{"formula": "BiSnSb2", "sg": "No. 160", "xc": "r2SCAN", "average volume per atom [A^3/atom]": 32.0}
{"formula": "Ti11Ge4Si", "sg": "I422", "xc": "r2SCAN", "average volume per atom [A^3/atom]": 16.1}
{"formula": "Rb3As4OBr4Cl2F7", "sg": "P1", "xc": "r2SCAN", "average volume per atom [A^3/atom]": 28.1}
{"formula": "SrSnTe2", "sg": "C2/m", "xc": "r2SCAN", "average volume per atom [A^3/atom]": 35.3}
{"formula": "Mg2P2Se6", "sg": "No. 163", "experiment": "Mg2P2Se6 (R-3): volume 23.91 Å³/atom (diffraction)", "xc": "HSE06+D3", "average volume per atom [A^3/atom]": 22.5}
{"formula": "PtTe", "sg": "No. 160", "case": "non-spin-polarized", "experiment": "PtTe (P63/mmc): volume 19.93 Å³/atom (diffraction)", "xc": "r2SCAN", "average volume per atom [A^3/atom]": 22.9}
{"formula": "InBiSe2", "sg": "No. 194", "xc": "r2SCAN+rVV10", "average volume per atom [A^3/atom]": 28.4}
{"formula": "SrSnSe2", "sg": "R-3m", "xc": "r2SCAN+rVV10", "average volume per atom [A^3/atom]": 29.1}